Simulation summary

AgIrMg2 (space group #225)
functional: r2SCAN meta-GGA
formation energy: -0.29 eV per atom

YSiBrF4 (space group #11)
functional: r2SCAN meta-GGA
formation energy: -3.21 eV per atom

MgZn3Se4 (space group P-43m)
functional: r2SCAN meta-GGA
formation energy: -0.99 eV per atom

Sn2SbAs3 (space group P-3m1)
functional: r²SCAN+rVV10
formation energy: -0.03 eV per atom

ZrMgH4 (space group #166)
functional: r2SCAN meta-GGA
formation energy: -0.44 eV per atom

1T-GeS2 (space group #164)
functional: HSE06+D3
formation energy: -0.31 eV per atom
experimental value: GeS2 (phase not stated): formation enthalpy -125.4 kJ/mol (298 K)

zinc-blende GeC
functional: r2SCAN meta-GGA
formation energy: 0.37 eV per atom

Th3Ge2 (space group #127)
functional: r2SCAN meta-GGA
formation energy: -0.75 eV per atom

Sm3BiO3 (space group P42/mnm)
functional: r2SCAN meta-GGA
formation energy: -2.96 eV per atom

VZnMg6O8 (space group #123)
functional: r²SCAN+U
formation energy: -2.74 eV per atom

Cd2MgSb2 (space group #142)
functional: r²SCAN+rVV10
formation energy: -0.19 eV per atom

AgSr2LiB2S6 (space group #14)
functional: r2SCAN meta-GGA
formation energy: -1.24 eV per atom

LiC6 (space group #187)
functional: r2SCAN meta-GGA
formation energy: 0.07 eV per atom

ZnNb2Zr3 (space group #99)
functional: r2SCAN meta-GGA
formation energy: -0.08 eV per atom

ScC2O4N2H4F (space group P4/n)
functional: HSE06 hybrid DFT
formation energy: -1.50 eV per atom

LiAlTe2 (space group I-42d)
functional: HSE06+D3
formation energy: -0.80 eV per atom

perovskite CuSeO3 (space group Pnma)
functional: r²SCAN+U
formation energy: -0.86 eV per atom
experimental value: CuSeO3 (phase not stated): formation enthalpy -386.9 kJ/mol (single crystal, 298.15 K, solution calorimetry)

TiHfB2 (space group #26)
functional: r2SCAN meta-GGA
formation energy: -0.82 eV per atom

Ag2PtPdMg4 (space group #123)
functional: r²SCAN+rVV10
formation energy: -0.50 eV per atom

BeSiS3 (space group #132)
functional: r2SCAN meta-GGA
formation energy: -0.90 eV per atom

NdCr(BO3)2 (space group R-3)
functional: r2SCAN meta-GGA
formation energy: -2.89 eV per atom

PdKSe2 (space group #166)
functional: r2SCAN meta-GGA
formation energy: -0.72 eV per atom

BiLa3O3Se3 (space group #166)
functional: r²SCAN+rVV10
formation energy: -2.68 eV per atom

Cs2PtTe8Se8 (space group P-4b2)
functional: r²SCAN+rVV10
formation energy: -0.29 eV per atom

YI2 (space group R3m)
functional: r2SCAN meta-GGA
formation energy: -1.49 eV per atom

LiMgBr3 (space group R-3)
functional: r²SCAN+rVV10
formation energy: -1.70 eV per atom

Zn3As2 (space group #65)
functional: r2SCAN meta-GGA
formation energy: -0.18 eV per atom
experimental value: Zn3As2 (I41/acd): formation enthalpy -136.4 kJ/mol (emf of a molten-salt cell)

RuRe6C (space group #187)
functional: r2SCAN meta-GGA
formation energy: -0.04 eV per atom

Ag3LiSi2O6 (space group #4)
functional: r²SCAN+rVV10
formation energy: -1.83 eV per atom

SnCd3Hg3TlSb3Se12 (space group #146)
functional: r²SCAN+rVV10
formation energy: -0.40 eV per atom

Al2Os2RuGe3 (space group #118)
functional: r2SCAN meta-GGA
formation energy: -0.31 eV per atom

Ga2Se5 (space group #5)
functional: r²SCAN+rVV10
formation energy: -0.47 eV per atom